Calculated properties

Within HSE06+D3, NbSe2Br2 (P-1) is found to have a calculated smallest valence-to-conduction band separation at the same k-point of 1.84 eV, a mass density of 5.57 g/cc and a formation energy with respect to competing phases of -33 meV atom⁻¹.
CdPbTl2Se4 (I222) was studied in HSE06, where its calculated smallest valence-to-conduction band separation at the same k-point equals 0.25 eV.
NaLiMgSe2 (P3m1) was studied in r²SCANh, where its calculated smallest valence-to-conduction band separation at the same k-point equals 3.38 eV, its mass density equals 3.17 g/cc and its formation energy with respect to competing phases equals -13 meV atom⁻¹.
Within HSEsol, Cu2Mg2Se2S (R3m) is found to have a calculated smallest valence-to-conduction band separation at the same k-point of 2.12 eV, a mass density of 5.00 g/cc and a formation energy with respect to competing phases of 19 meV atom⁻¹.
BeCO3 (I-4) was studied in HSE06, where its calculated smallest valence-to-conduction band separation at the same k-point equals 8.01 eV.
Within r²SCAN, calcite-type GaBO3 is found to have a calculated smallest valence-to-conduction band separation at the same k-point of 5.03 eV.
Within HSE06, SnCuNaSe2 (P3m1) is found to have a calculated smallest valence-to-conduction band separation at the same k-point of 1.10 eV, a mass density of 5.05 g/cc and a formation energy with respect to competing phases of 37 meV atom⁻¹.
Measurements on MgLi2GeO4 (orthorhombic Pmn2_1, Pmn21) find a band gap of 5.47 eV (powder, 300 K, diffuse reflectance spectroscopy). Within HSE06, MgLi2GeO4 (P2/m) is found to have a calculated smallest valence-to-conduction band separation at the same k-point of 5.51 eV.
SrAl2ThO6 (P4/mmm) was studied in r²SCAN, where its calculated smallest valence-to-conduction band separation at the same k-point equals 4.42 eV.
CrBaO3 (Cc) was studied in r²SCAN+U+rVV10, where its calculated smallest valence-to-conduction band separation at the same k-point equals 1.14 eV.
In experiments on Na2SiO3 (Cmc21), the density is 2.61 g/cm³ (298 K). Within HSE06, Na2SiO3 (Cmc2_1) is found to have a calculated smallest valence-to-conduction band separation at the same k-point of 5.99 eV and a mass density of 2.62 g/cc.
Within HSE06, CoCl (Fm-3m) is found to have a calculated smallest valence-to-conduction band separation at the same k-point of 2.72 eV.